crystal; symmetry; system; experiment; functional; remark; result
Sb; -; (0001) film, about 15 Å thick, with As for the outermost Sb; -; DFT-PBEsol; -; density of states within about 0.2 eV of the Fermi energy 0.158 states/eV per atom
cubic Ba1 Hf1 O6 Sr1 Ti1; F-43m, cubic; -; -; WC; doubtful: it includes the strain energy of another functional's geometry; energy relative to the composition-weighted average of BaSrTi2O6 and BaSrHf2O6 in their R3m forms 1.671 meV/atom
monoclinic Mg3 O4 Zn1; C2/m, monoclinic; (010) facet, 7.5 Å thick film; -; DFT-PBEsol; -; VBM depth below vacuum 4.6 eV
B2 N1 P1; -; freestanding sheet; -; DFT (r2SCAN); -; E_vac − E_CBM 2.9 eV
orthorhombic Si3 Sn1; Cmcm, orthorhombic; (001) facet, 8.0 Å thick hydrogen-passivated film; -; DFT-PBEsol; -; E_vac − E_CBM 3.6 eV
cubic C4 Nb1 Ta3; Pm-3m, cubic; neutral V_{Ta}, 32-atom cell, chemical potentials of the pure elements; -; DFT-PBE; doubtful; ΔEf 4.2 eV
tetragonal Ge1 N8 Si5; I-4, tetragonal; Sb_{Si} (site 2 of 2), site fraction 1/10; -; DFT-PBE; -; "length of lattice vector a 6.661 Å; c 6.676 Å; average of the 4 shortest interatomic distances from the doping site 2.099 Å; per-atom volume change ΔV/V0 5.143 %"
Ga3As2Sb; P3m1; Sn substituting for Sb, 1 in 4; -; DFT (LDA); doubtful: it includes the strain energy of another functional's geometry; substitution energy 0.5 eV
monoclinic Mg1 O3 Zn2; P21, monoclinic; neutral V_{O} (site 3 of 3), supercell size: 24 atoms; Mg1 O3 Zn2 (alloy, P63mc): band gap 3.99 eV (film, optical transmission); DFT (LDA); -; "calculated widest gap in the density of states around EF 2.022 eV; calculated E_LUMO − E_HOMO 2.022 eV"
trigonal S3 Se4 Sn4 Te1; P3m1, trigonal; freestanding sheet, N = 2 layers; -; DFT (r2SCAN); -; harmonic average of the effective mass of holes over crystal directions 0.433 m_e
monoclinic As1 Ga4 N1 P2; Pm, monoclinic; -; -; DFT-PBE; -; atomic volume 19 Å³ per atom
monoclinic C1 Ge2 Si2 Sn1; Cm, monoclinic; (010) facet, 5.5 Å thick film; -; r²SCAN+D3(BJ); -; work function 4.6 eV
ZrNbF6; Fm-3m; -; -; DFT-PBE; doubtful; density of states within about 0.4 eV of the Fermi energy 0.835 states/eV per atom
Fe2CoNiB2; Cm; -; -; revPBE; -; net spin moment 0.9 μ_B/atom
TaNBr; P3m1; -; -; PBE+D3(BJ); -; "D_calc 8.879 g/cm3; mean distance to the closest neighbouring atom 2.271 Å; length of lattice vector a 3.252 Å; c 22.45 Å; mean nearest-neighbour (NN) distance of tantalum for a coordination number of 3 2.203 Å"
InGaSe2; P63mc; -; -; PBE+D3(BJ); -; "c13 10.59 GPa; c33 37.45 GPa; c44 8.80 GPa"